Calculated properties

With MACE-MPA-0 (machine-learned potential), we obtain for Al2SSe2 (I41md) a heat of formation of -0.9 eV per atom.
Calculations on Au4BC (P4/mmm, no. 123) with OFR2 yield a density of states within about 0.2 eV of the Fermi energy of 0.552 states/eV per atom.
With r²SCAN, we obtain for zinc-blende ZnS (F-43m, no. 216) an average volume per atom of 20 Å3/atom. In experiments on it, the volume is 20.51 Å³/atom (diffraction).
With TM, we obtain for ordered AlP0.5Sb0.5 (Pmc21, no. 26) a heat of formation of -0.2 eV per atom.
Calculations on ScTiFe3Re (R3m, no. 160) with GGA-PBEsol (remark: not the ground state) yield a heat of formation of -0.3 eV per atom.
Calculations on Sr2Ag6AlGa3 (P-6m2, no. 187) with SCAN+rVV10 (remark: doubtful) yield a density of states within about 0.4 eV of the Fermi energy of 0.408 states/eV per atom.
With r²SCAN, we obtain for ScGaN2 (R-3m) (+2.4% uniaxial strain along [11-20], other dimensions held) a ΔE vs. the undeformed cell of 7.583 meV atom⁻¹ and a uniaxial tensile stress (negative in compression) of 9.802 GPa.
Calculations on Sc2YAl2N5 (R3m, no. 160) with SevenNet-0+D3(BJ) (machine-learned potential) yield an average volume per atom of 11 Å3/atom.